* RbTi$_{3}$O$_{5}$N (Immm): r²SCAN+rVV10 average volume per atom 13.6 Å^3/atom
* Zr$_{2}$ReCo$_{3}$ (P6$_{3}$/mmc): r²SCAN average volume per atom 14.8 Å^3/atom
* Rb2O (Pnma): r²SCAN average volume per atom 23.8 Å^3/atom; vs observed: Rb2O (Fm-3m): volume = 25.52 Å³/atom (diffraction)
* ScFeH3 (Cmcm): r²SCAN average volume per atom 7.9 Å^3/atom
* CaNiTeO$_{6}$ (P312): r²SCAN+U average volume per atom 12.2 Å^3/atom
* FeP$_{2}$O$_{7}$ (C2): r²SCAN+U average volume per atom 11.5 Å^3/atom
* Ca(OH)2 (P-3m1): PBE average volume per atom 11.4 Å^3/atom; vs observed: volume = 11.04 Å³/atom (diffraction)
* ScCoSn (I4$_{1}$md), NM calculation: r²SCAN average volume per atom 18.7 Å^3/atom
* CaTi2Se4 (C2/m): r²SCAN average volume per atom 23.1 Å^3/atom
* Rb4BaS3 (Imm2), no spin: r²SCAN average volume per atom 42.2 Å^3/atom
* hexagonal SnCaN2 (P6_3/mmc, #194): r²SCAN average volume per atom 13.1 Å^3/atom
* TlLaCu$_{2}$O$_{4}$ (P4/mmm): r²SCAN+rVV10 average volume per atom 14.2 Å^3/atom